Computed values

[PET-OMAD-S (machine-learned potential)] stannite Ag2ZnGeS4: atomic volume = 21 Å3/atom
[DFT-PBEsol] BaIn2O4 (Fd-3m), at 3 GPa: lowest optical-branch frequency at the BZ center (negative for an imaginary mode) = 92.68 cm-1, mean high-frequency relative permittivity = 4.396, n_avg (long-wavelength limit, mean over directions) = 2.097, signed birefringence (nε − nω) = 0.000
[rVV10] BiSbSTeSe (Cm, #8): isotropic shear modulus μ (Hill approximation) = 20.53 GPa, E_VRH = 51.78 GPa, highest zone-center phonon frequency of the computed cell = 222.4 cm-1, formation energy referenced to the C2/m phases of BiSbSTe2 and BiSbSSe2 = 5.112 meV/atom, Poisson's ratio (Voigt–Reuss–Hill average) = 0.261
[DFT-PBEsol] GdBr2I (Cmcm, #63): atomic volume = 32 Å3/atom
[r2SCAN+D4] K2InI5 (C2, #5): lowest optical-branch frequency at the BZ center (negative for an imaginary mode) = 17.32 cm-1, mean high-frequency relative permittivity = 3.202, n_avg (long-wavelength limit, mean over directions) = 1.789
[DFT-r2SCAN] Cd2SnSe4 (I-42m, #121): directional harmonic mean hole mass ⟨1/mh*⟩⁻¹ = 0.415 m_0
[DFT-PBEsol] Mn2CuGe (P4/mmm, #123): longitudinal wave speed cL in a polycrystal = 5.812 km s⁻¹, transverse wave speed cT in a polycrystalline solid = 3.171 km s⁻¹, θD from elastic constants = 458.1 K
[DFT-PBEsol] strontium titanium trioxide (SrTiO3) (R-3, #148), -1.5% biaxial strain in the (10-10) plane (remark: without LO-TO splitting): ω_max(Γ) = 698 cm-1 [measured: unstrained SrTiO3 (cubic perovskite, Pm-3m): highest zone-centre phonon = 546 cm⁻¹ (earlier experimental reports)]